Computed values

Hg₄STe₃ (C2/m); HSE03; theoretical band gap: 0.00 eV
SrPdH₂ (R3̄m), at the lattice parameters of BaPdH₂; HSE06 hybrid DFT; theoretical band gap: 1.82 eV
HfRh₂Cu (Fm3̄m); HISS+SOC; theoretical band gap: 0.00 eV
KInTe₂ (I4/mcm), at the lattice parameters of TlInTe₂; M05-2X; theoretical band gap: 3.92 eV
HfTiWN3 (I4mm); sX-LDA; theoretical band gap: 0.00 eV
BaPdGe₃ (I4mm); HISS; theoretical band gap: 0.00 eV
SnCuGe (F4̄3m); AM05; theoretical band gap: 0.00 eV
ZnHfN2 (P3m1), at 10 GPa; B1WC; theoretical band gap: 3.39 eV
HgSb2S4 (C2/m); HSE06 hybrid DFT; theoretical band gap: 2.09 eV
TiAuAl (P6̄2m); optB86b-vdW; theoretical band gap: 0.00 eV
LiPbBr3 (P21/m); optB88-vdW; theoretical band gap: 2.94 eV
Bi₂OS₂ (P4/nmm), +3% isotropic strain within the (110) plane; HSE06+D3; theoretical band gap: 1.23 eV [experiment: Bi2OS2 (P4/nmm): optical gap 0.99 eV (from a Tauc plot that assumes a direct transition, at an unstated temperature, by diffuse reflectance, on a powder)]